Simulation summary

Ag2CoGaF7 weberite; PBE+U; largest spin moment on one atom 2.790 μB
Bi5FeTi3O15 (Cm); PBE+U; largest spin moment on one atom 4.330 μB
RbLi2MnO3 (Pmmn); PBE+U; largest spin moment on one atom 3.730 μB
ilmenite-type manganese metastannate (R-3); PBE+U; largest spin moment on one atom 4.599 μB
Mn2SeTe (P-6m2), -1.6% biaxial strain in the (0001) plane; GGA-PBE; largest spin moment on one atom 3.847 μB; energy relative to the unstrained cell 3.582 meV/atom; mean in-plane stress, positive in tension -1.396 GPa
MgFeF4 (Cmmm), uniaxial strain ε = -1.5% along [001]; B3LYP; largest spin moment on one atom 3.732 μB
Co3Zn2O8 (P6_3mc), biaxially strained by -0.5% in the (0001) plane; GGA-PBEsol; largest spin moment on one atom 0.602 μB; energy relative to the unstrained cell 0.691 meV/atom; mean in-plane stress, positive in tension -1.706 GPa
nickel orthosilicate spinel; AM05; largest spin moment on one atom 1.545 μB [lab value: Ni2SiO4 (Pnma): ordered moment = 2.03 μB (for Ni, 2 K, neutron powder diffraction)]
VO2 (Pnma); PBE+D2; largest spin moment on one atom 0.777 μB
Sr2Ca2Ni3F14 (P-62m); r2SCAN meta-GGA; largest spin moment on one atom 1.760 μB
cubic MnZrF6 (Fm-3m); RPBE; largest spin moment on one atom 4.675 μB
double perovskite barium nickel tungstate; GGA-PBE; largest spin moment on one atom 1.646 μB [lab value: ordered moment = 2.3 μB (perovskite, for Ni, neutron diffraction)]
Sc11Mn3Os (Fm-3m); GGA-PBE; largest spin moment on one atom 2.660 μB
Ba2MnCrO6 (P4/mmm); HSE06 hybrid DFT (remark: not the ground state); largest spin moment on one atom 2.659 μB
La2MnAlO6 (P4/mmm), at a pressure of 4 GPa; GGA-PBEsol (remark: doubtful); largest spin moment on one atom 3.539 μB
GdAgAl3 (I4mm); GGA-PBEsol; largest spin moment on one atom 6.812 μB
NiO8ICl (R3); r²SCAN+rVV10; largest spin moment on one atom 1.658 μB
CrMnFe2O6 (P21/m); r2SCAN meta-GGA; largest spin moment on one atom 4.010 μB
Cr4Bi2O9F2 (C2/m); PBE+U; largest spin moment on one atom 2.750 μB
NiFBr (R3m); DFT-LDA; largest spin moment on one atom 1.429 μB
CdMn3Se4 (P3m1), biaxially strained by +2.4% in the (0001) plane; r2SCAN meta-GGA; largest spin moment on one atom 4.498 μB
cobalt(II) chloride, 2D slab, +3.6% in-plane biaxial strain; HSE06 hybrid DFT; largest spin moment on one atom 2.700 μB
La3Mn8B6 (Fmmm); GGA-PBE; largest spin moment on one atom 2.070 μB
bismuth manganite (R3m); rev-vdW-DF2; largest spin moment on one atom 3.634 μB [lab value: BiMnO3 (monoclinic perovskite, C2): ordered moment = 3.2 μB (for Mn, 20 K, neutron powder diffraction)]
Hf2VN3 (Immm), FM ordering; HSEsol; largest spin moment on one atom 1.875 μB
vanadyl molybdate (P4/n); PBE+U; largest spin moment on one atom 1.040 μB [lab value: ordered moment = 0.41 μB (for V, 2 K, neutron powder diffraction)]
MnBi2Te4 (R-3m); PBE+D3(BJ); largest spin moment on one atom 4.170 μB [lab value: ordered moment = 4.04 μB (for Mn, 10 K, neutron powder diffraction)]
cesium hexafluoromanganate(IV) (Fm-3m); HSE06 hybrid DFT; largest spin moment on one atom 2.892 μB
VMnGa5 (Cmmm); GGA-PBE; largest spin moment on one atom 2.470 μB
RbTiV2O7 (P2/c); PBE+U; largest spin moment on one atom 0.590 μB
Mn2SnS4 (Cmmm), biaxially strained by -2.4% in the (001) plane; r2SCAN meta-GGA; largest spin moment on one atom 4.254 μB
ScMn2O4 (Imma); PBE+U; largest spin moment on one atom 4.560 μB